First-principles data

With DFT (LDA), we obtain for Sn4GeS4Se (space group R3m) a computed band gap of 0.37 eV.
Calculations on cubic MnGa4 (space group Im-3m) with r2SCAN+rVV10 (remark: not the ground state) yield a computed band gap of 0.00 eV. Experimentally, it has a band gap of 0 eV (a metal, no gap).
With hybrid DFT (HSE06), we obtain for MnS5F (space group C2) a computed band gap of 0.00 eV.
With DFT (r2SCAN), we obtain for orthorhombic ScPd2Ga (space group Cmcm) a computed band gap of 0.00 eV.